In experiments on MnTe2 (Pa-3), the ordered moment is 4.28 μB (for Mn, 4 K, neutron diffraction).
Q: What does rev-vdW-DF2 give for MnTe2 (R-3m)?
A: The density of electronic states g(E) within roughly 0.2 eV on either side of the Fermi level is 0.726 states/eV per atom, the spin polarization near E<sub>F</sub> is -17.41 % and the largest local spin magnetic moment μ<sub>spin</sub> is 2.927 Bohr magnetons.

Task: estimate the MACE-MPA-0 (machine-learned potential) result for monoclinic Co<sub>6</sub>Cu (C2/m, #12).
Answer: isotropic shear modulus μ (Hill approximation) 93.89 GPa, Young's modulus (Voigt–Reuss–Hill average) 242.0 GPa, Poisson's ratio (Voigt–Reuss–Hill average) 0.289, polycrystalline P-wave velocity 5.947 km/s, transverse elastic wave velocity in the polycrystal 3.240 km/s and Debye temperature Θ<sub>D</sub> from the average sound velocity 482.9 K

Q: What does MGGAC give for monoclinic Cd<sub>2</sub>Mg<sub>3</sub>S<sub>2</sub>Te<sub>3</sub> (Cm, #8)?
A: The m<sub>e</sub>* is 0.26 m0.

Task: estimate the DFT (LDA) result for RuW3Ni2Cu2Al8 (Fmmm) (remark: doubtful: it includes the strain energy of another functional's geometry).
Answer: formation energy from the elements -0.21 eV atom⁻¹

Task: estimate the DFT-r2SCAN result for cubic NbNi<sub>3</sub>Te<sub>4</sub> (P-43m, #215).
Answer: cell volume per atom 23.8 Å^3/atom

Q: What does revTPSS give for monoclinic AuCl<sub>4</sub>Na<sub>5</sub> (C2/m, #12) (remark: doubtful: it includes the strain energy of another functional's geometry)?
A: The formation energy from the elements is -1.45 eV atom⁻¹.

Q: What does SevenNet-l3i5 (machine-learned potential) give for trigonal BaIn<sub>4</sub>O<sub>8</sub>Sr (P-31m, #162)?
A: The cell volume per atom is 18.3 Å^3/atom.

Task: estimate the mBEEF result for Nb2Rh2In (I4/mmm) (remark: doubtful: it includes the strain energy of another functional's geometry).
Answer: formation energy from the elements -0.41 eV atom⁻¹

Q: What does BEEF-vdW give for monoclinic As<sub>2</sub>S<sub>3</sub>Sb<sub>2</sub>Te<sub>3</sub> (P2/m, #10)?
A: The cell volume per atom is 28.1 Å^3/atom.

Q: What does AM05 give for tetragonal Fe<sub>2</sub>MnNi (P4/mmm, #123) (remark: doubtful)?
A: The density of electronic states g(E) within roughly 0.2 eV on either side of the Fermi level is 1.093 states/eV per atom, the avg. Fermi velocity v<sub>F</sub> is 3.049 10⁵ m/s, the spin polarization near E<sub>F</sub> is 7.27 % and the largest local spin magnetic moment μ<sub>spin</sub> is 1.778 Bohr magnetons.

Task: estimate the DFT (LDA) result for C2As2F12N2Te4 (P21/c) (at 4 GPa) (remark: doubtful).
Answer: hole eff. mass (directional harmonic avg.) 1.878 m0

Task: estimate the SevenNet-0+D3(BJ) (machine-learned potential) result for tetragonal lead scandium tantalate (P4/mmm, #123).
Answer: formation energy from the elements -2.42 eV atom⁻¹

Task: estimate the DFT-r2SCAN result for Sc4Sb3Se (Pmm2).
Answer: lattice parameter a 4.094 Å, b-axis lattice constant 6.830 Å, c-axis lattice parameter 7.110 Å, ρ 5.212 g/cm^3 and mean distance to the closest neighbouring atom 2.899 Å

Q: What does DFT-r2SCAN give for Mg4Rh2PtAu (R-3m)?
A: The lattice parameter a is 4.421 Å, the c-axis lattice parameter is 21.66 Å, the ρ is 9.447 g/cm^3 and the mean distance to the closest neighbouring atom is 2.680 Å.

Task: estimate the DFT-HSE06 result for orthorhombic AlF<sub>14</sub>In<sub>2</sub>Sc<sub>3</sub> (Imm2, #44).
Answer: lowest photon energy hν with α ≥ 10 μm⁻¹ 5.652 eV, R(589 nm) 6.164 %, refractive index at 589 nm 1.661, extinction coefficient k at 589 nm 0.000, refractive index at 193 nm 2.200 and extinction coefficient k at 193 nm 0.709

Task: estimate the DFT-PBEsol result for Pd3S (Cmcm) (+2% biaxial strain in the (010) plane).
Answer: density of electronic states g(E) within roughly 0.2 eV on either side of the Fermi level 0.420 states/eV per atom, strain energy E<sub>s</sub> 6.503 meV per atom and mean biaxial stress (tension positive) 3.299 GPa

Q: What does rev-vdW-DF2 give for trigonal MoNbSe<sub>4</sub> (P-3m1, #164)?
A: The cell volume per atom is 21.2 Å^3/atom.

Task: estimate the DFT-PBEsol result for FeNiB2 (Imma).
Answer: density of electronic states g(E) within roughly 0.2 eV on either side of the Fermi level 0.430 states/eV per atom, spin polarization near E<sub>F</sub> -38.05 % and largest local spin magnetic moment μ<sub>spin</sub> 0.806 Bohr magnetons

Task: estimate the r2SCAN+rVV10 result for orthorhombic AgAu<sub>4</sub>Cd<sub>2</sub>In<sub>6</sub>Y<sub>4</sub>Zn (Imm2, #44) (remark: doubtful: it includes the strain energy of another functional's geometry).
Answer: formation energy from the elements -0.55 eV atom⁻¹

Q: What does PBEsol+SOC give for tetragonal AlCo<sub>2</sub>Ni (P4/mmm, #123)?
A: The magnetization M is 0.71 Bohr magnetons per atom.

Task: estimate the DFT-HSE06 result for monoclinic HgMg<sub>2</sub>SSe<sub>3</sub>Zn (Cm, #8) (pressure: 4.5 GPa).
Answer: largest Se–ligand distance in the first coordination shell 2.628 Å and relative change in volume ΔV/V<sub>0</sub> -6.829 %

Q: What does r2SCAN+D3(BJ) give for monoclinic C<sub>4</sub>Cl<sub>6</sub> (C2/m, #12) (pressure: 6 GPa)?
A: The cell volume per atom is 17.1 Å^3/atom.

Task: estimate the DFT-HSE06 result for triclinic HgPb<sub>3</sub>Se<sub>4</sub> (P1, #1).
Answer: computed smallest direct gap 1.062 eV

Q: What does DFT-PBEsol give for BaPbAu2As2 (P-3m1) (+0.8% biaxial strain in the (11-20) plane)?
A: The computed E<sub>gap</sub> is 0.00 eV.